Computed values

2H-LiTaS2, uniaxial strain ∥ [1-100]: -0.5% by DFT (r2SCAN) -> reciprocal of the direction-averaged inverse hole effective mass 0.563 m₀, strain energy 0.275 meV atom⁻¹, longitudinal stress in uniaxial tension (+) or compression (−) -1.034 GPa
Rb2ReCl6 (#225), in the unit cell of K2ReCl6 by hybrid DFT (HSE06) -> calculated VBM–CBM gap 2.8 eV
Ta5Mn4Ni (#123) by MACE-MPA-0 (machine-learned potential) -> volume per atom 14 Å^3/atom
Sr4CaHg (P4/mmm) by DFT (r2SCAN) -> volume per atom 45 Å^3/atom
CsSrBi (#129) by DFT (LDA) (remark: without LO-TO splitting) -> highest optical phonon frequency at Γ 132 1/cm
Fe6CoRh (#115) by DFT-PBEsol -> density of electronic states g(E) within roughly 0.4 eV on either side of the Fermi level 0.892 states/eV per atom, spin polarisation in the vicinity of the Fermi level -10.78 %, largest local spin magnetic moment μ_spin 2.562 Bohr magnetons
Ta6CN5 (#38) by PET-MAD-S 1.6 (machine-learned potential) -> ΔH_f -1.2 eV per atom
CaTlInPbI6 (R3) by DFT-PBEsol -> ΔH_f -1.0 eV per atom
WSTe (P63mc) by r2SCAN+D3(BJ) -> density 8.961 g/cm3, mean NN distance 2.522 angstrom, a 3.343 angstrom, cell parameter along the c axis 13.16 angstrom, average of the 6 shortest interatomic distances from the W site 2.569 angstrom
CsReF6 (#166) by DFT-PBEsol -> volume per atom 19 Å^3/atom; vs experiment: CsReF6 (R-3): volume 18.11 Å³/atom (diffraction)
PtNb2S6 (#2), C2/m-type ordering by BEEF-vdW -> calculated VBM–CBM gap 0.0 eV
Rb2CsRuF6 (Fm-3m) by TPSS -> spin polarisation in the vicinity of the Fermi level -100 %, largest local spin magnetic moment μ_spin 0.825 Bohr magnetons
AlB2-type TiB2 by PET-OMat-S (machine-learned potential) -> elastic stiffness coefficient c44 246.5 GPa, Poisson's ratio ν_H in the Hill approximation 0.126, longitudinal wave velocity of the polycrystalline aggregate 11.34 km s⁻¹, transverse wave speed c_T in a polycrystalline solid 7.420 km s⁻¹, Debye temperature derived from elastic moduli 1183 K; vs experiment: C44 260 GPa (single crystal, dynamic resonance), Poisson's ratio 0.11 (298 K), longitudinal speed of sound 10.79 km/s (ceramic, sample density 4.36 g/cm3), transverse speed of sound 7.32 km/s (ceramic, density 4.48 g/cm3), Debye temperature 807 K (calorimetric, low temperature, acoustic modes only convention, low-temperature heat capacity)
Cs2Rb2HgSb2 (#166) by DFT (LDA) -> electron effective mass m* 0.26 m₀
NbSnTe4 (#12) by rev-vdW-DF2 -> volume per atom 30 Å^3/atom
NaHO (P4/nmm) by r2SCAN+D3(BJ) -> E_onset (α = 10 μm⁻¹) 5.642 eV, R at 589 nm 4.179 %, RI at 589 nm 1.514, 589 nm extinction coefficient 0.000, RI at 193 nm 1.636, 193 nm extinction coefficient 0.213; vs experiment: NaHO (orthorhombic, Cmcm): refractive index 1.472 (at 589 nm, greatest principal value)
MgScHf (#107) by MACE-MPA-0 (machine-learned potential) -> volume per atom 23 Å^3/atom
MoSn2S4Se2 (C2/m), +2% biaxial strain in the (001) plane, other dimensions held by rev-vdW-DF2 -> density of electronic states g(E) within roughly 0.2 eV on either side of the Fermi level 0.490 states/eV per atom, spin polarisation in the vicinity of the Fermi level 26.68 %, largest local spin magnetic moment μ_spin 0.609 Bohr magnetons, strain energy 7.523 meV atom⁻¹, avg. in-plane stress (+ = tension) 2.664 GPa
ScHfPt4Si2 (#38) by hybrid DFT (HSE06) -> ΔH_f -1.3 eV per atom
La2CoGa10 (#139) by SOGGA -> ΔH_f -0.5 eV per atom
HfNiGe (P-62m) by PET-OMat-S (machine-learned potential) -> Debye temperature derived from elastic moduli 313.3 K
Pd12InSn2 (I4/m) by WC -> density of electronic states g(E) within roughly 0.4 eV on either side of the Fermi level 0.616 states/eV per atom
In3GaN3Sb (#38) by hybrid DFT (HSE06) -> Debye temperature derived from elastic moduli 303.0 K
ZrTiPd2Si2 (R3m), +2.4% biaxial strain in the (11-20) plane by r2SCAN-L -> E_onset (α = 10 μm⁻¹) 1.424 eV, R at 589 nm 58.81 %, RI at 589 nm 4.944, 589 nm extinction coefficient 3.560, RI at 193 nm 1.165, 193 nm extinction coefficient 2.433